Computed values

B8 AlAs, +1% biaxial strain in the (0001) plane by HSE06 -> calculated VBM–CBM gap 0.00 eV; vs experimental value: unstrained AlAs (cubic, F-43m): band gap 2.16 eV (indirect)
C4Cl3CoO4Sn [R3] by HSE06+D3 -> calculated VBM–CBM gap 4.46 eV
FeNb2S6 [Cm], -1.6% uniaxial strain along [010] by vdW-DF-C09 -> calculated VBM–CBM gap 1.14 eV
YCu4Al2 [I4/mmm] by HSE06 -> calculated VBM–CBM gap 0.00 eV
Cu6Sn [R-3m] by HISS+SOC -> calculated VBM–CBM gap 0.00 eV
YTaGe [No. 129] by LDA -> calculated VBM–CBM gap 0.00 eV
Lu$_2$BiO$_2$ [No. 139], at 8 GPa by WC -> calculated VBM–CBM gap 0.00 eV; vs experimental value: Lu2BiO2 (ThCr2Si2 type, I4/mmm) at ambient pressure: band gap 0 eV (a metal, no gap)
C$_8$H$_9$NS [No. 2] by HSE06+D3 -> calculated VBM–CBM gap 3.33 eV
Cu$_2$InAlS$_2$Se$_2$ [No. 1], at 4.5 GPa by HSE06 -> calculated VBM–CBM gap 1.99 eV
Sc$_2$AsSbO$_8$ [No. 65] by HSE06 -> calculated VBM–CBM gap 3.00 eV
As2Se3 [C2/m], at 3 GPa by B3LYP -> calculated VBM–CBM gap 1.33 eV; vs experimental value: As2Se3 (P21/c): band gap 1.99 eV (an indirect gap, at 10 K, by electroabsorption, on a single crystal)
TaAg6Al5 [Cmmm], on the lattice of TaRu6Al5 by PBEsol -> calculated VBM–CBM gap 0.00 eV
La$_6$AgAuO$_{12}$ [No. 12], -4.5% biaxial strain in the (001) plane by rMS-RPBEl -> calculated VBM–CBM gap 1.66 eV
GeSnPAs [No. 24] by r2SCAN -> calculated VBM–CBM gap 0.00 eV
SrScAg$_2$Ga$_2$ [No. 164] by r2SCAN -> calculated VBM–CBM gap 0.00 eV
C$_5$H$_5$NO$_3$ [No. 62] by Hartree-Fock -> calculated VBM–CBM gap 11.80 eV
FeCu$_2$Au [No. 166], on the lattice of FePd2Au by PBEsol+DMFT -> calculated VBM–CBM gap 0.00 eV
Ta$_2$Se$_5$ [No. 15] by HSE06 -> calculated VBM–CBM gap 0.43 eV
Zr$_3$TiPt$_4$Pd$_8$ [No. 139] by HSE06 -> calculated VBM–CBM gap 0.00 eV
Cd$_3$Al$_2$O$_6$ [No. 160] by PBEsol -> calculated VBM–CBM gap 0.00 eV
CuInSn [No. 42] by PBEsol -> calculated VBM–CBM gap 0.00 eV
KAg3CdC6N6 [P312], +1.5% biaxial strain in the (0001) plane, other dimensions held by PBE0 -> calculated VBM–CBM gap 4.42 eV
K$_3$AsS$_4$ [No. 217], on the lattice of Rb3AsS4 by MN12-SX -> calculated VBM–CBM gap 3.00 eV
Cs2RbTaS2Se2 [Ccc2] by HSE06 -> calculated VBM–CBM gap 3.41 eV
Ga$_2$AlN$_3$ [No. 156], -1% biaxial strain in the (0001) plane by PBEsol -> calculated VBM–CBM gap 2.43 eV; vs experimental value: Ga2AlN3 (alloy, P63mc): band gap 4.09 eV (film, photoluminescence peak)
LiAgHgSnS$_3$Te [No. 1] by r2SCAN+D3(BJ) -> calculated VBM–CBM gap 0.73 eV
La$_3$Rh$_4$Sn$_4$ [No. 71], on the lattice of La3Rh4Ge4 by BEEF-vdW -> calculated VBM–CBM gap 0.00 eV
Y$_3$Pd$_2$Mg [No. 123], on the lattice of Y3Pd2Al by HISS -> calculated VBM–CBM gap 0.00 eV
SrMg$_2$Hg$_6$ [No. 71], +3.6% biaxial strain in the (001) plane by HSE06 -> calculated VBM–CBM gap 0.00 eV
ZnSe [No. 136], +1.5% biaxial strain in the (100) plane by GLLB-SC -> calculated VBM–CBM gap 2.24 eV; vs experimental value: unstrained ZnSe (F-43m): band gap 2.58 eV (298 K, direct)
C$_6$H$_6$N$_4$O$_2$ [No. 2], -1% biaxial strain in the (100) plane by HSE06+D3(BJ) -> calculated VBM–CBM gap 3.90 eV
CsSrP [No. 129] by B3LYP -> calculated VBM–CBM gap 2.31 eV